We ran PET-OMat-S (machine-learned potential) on Heusler Ni2MnSb [Fm-3m] and found that its average volume per atom is 13.8 Å3/atom. In experiments on it, the volume is 13.50 Å³/atom (diffraction).
When TaVIr10 [Imm2] (+1.2% biaxial strain in the (001) plane) is calculated with r2SCAN meta-GGA, the density of electronic states g(E) within roughly 0.4 eV on either side of the Fermi level is 0.864 states/eV per atom, the E_strained − E_unstrained is 8.098 meV per atom and the avg. in-plane stress (+ = tension) is 7.393 GPa.
We ran DFT (PBEsol) on CaSbAsO6 [P312] (remark: doubtful: two programs disagree under PBEsol) and found that its hole effective mass (harmonic mean over directions) is 3.428 m₀.
When Cs2TlRhCl6 [Fm-3m] is calculated with HSE06 hybrid DFT, the average volume per atom is 31.1 Å3/atom.
When NbGeC2 [P3m1] is calculated with TPSS, the density of electronic states g(E) within roughly 0.4 eV on either side of the Fermi level is 0.321 states/eV per atom.
We ran HSE06 hybrid DFT on Ga2TaSbO8 [Cmmm] (at 9 GPa) and found that its calculated Eg^dir is 3.749 eV.
When V3Nb3Ge2Si [P-62m] (spins ferromagnetic) is calculated with DFT (PBEsol), the density of electronic states g(E) within roughly 0.4 eV on either side of the Fermi level is 0.819 states/eV per atom, the spin polarization near EF is -11.14 % and the maximum local spin moment is 0.776 Bohr magnetons.
We ran r2SCAN meta-GGA on C15 NbCr2 (+2% uniaxial strain along [110]) and found that its density of electronic states g(E) within roughly 0.2 eV on either side of the Fermi level is 1.007 states/eV per atom, its E_strained − E_unstrained is 2.674 meV per atom and its σ_uniaxial (tensile > 0) is 3.341 GPa.